Q: What does PBEsol give for K₂SeI₄ (I4/mmm, No. 139) (+1.12% shear deformation between [001] and [110]) (remark: without LO-TO splitting)?
A: The top optical phonon is 156 cm-1.

Q: What does PET-MAD-S 1.6 (machine-learned potential) give for Ag₂ZnSiSe₂S₂ (C2, No. 5)?
A: The energy of formation is -0.55 eV/atom.

Task: estimate the PBEsol result for Ti₄PdAg intermetallic (Cmmm, No. 65).
Answer: elastic Debye temperature 370.4 K

Q: What does LDA give for the calcium ruthenium cobalt silicide CaRuCoSi₂ (I4̄m2, No. 119)?
A: The volume is 15.3 Å³/atom.

Task: estimate the r2SCAN+rVV10 result for Lu₂BiAsO₈ (C2, No. 5) (biaxially strained by +1.2% in the (001) plane) (remark: doubtful: the cells may differ in a second way, such as a distortion that only some of them made, so their differences needn't come from the stated change).
Answer: energy relative to the unstrained cell 1.150 meV/atom and mean in-plane stress, positive in tension 1.611 GPa

Q: What does LDA give for InGaSSe (Cm) (-2.25% biaxial strain in the (001) plane) (remark: doubtful: it relaxed to a cell whose proportions differ from the given one's by over 8%)?
A: The theoretical band gap is 1.15 eV.

Q: What does rev-vdW-DF2 give for CaGeSe₂ (R3̄m, No. 166)?
A: The volume is 24.9 Å³/atom.

Task: estimate the evGW0@r2SCAN result for CuBS₂ (I4̄2d, No. 122).
Answer: theoretical band gap 2.50 eV
As measured, CuBS2 (I-42d) has an optical gap of 3.61 eV (at an unstated temperature, by diffuse reflectance, on a powder).

Task: estimate the LDA result for tungsten(III) oxide (R3̄c, No. 167).
Answer: density of states within about 0.4 eV of the Fermi level 0.117 states/eV per atom

Task: estimate the r2SCAN result for IrRhAl2 (Cmme).
Answer: energy of formation -0.78 eV/atom

Task: estimate the PBEsol result for Ga2SiTe (I-42d).
Answer: volume 25.5 Å³/atom

Q: What does PET-MAD-S 1.6 (machine-learned potential) give for the barium calcium gold antimonide BaCaAu₂Sb₂ (P3̄m1, No. 164)?
A: The bulk modulus is 54 GPa.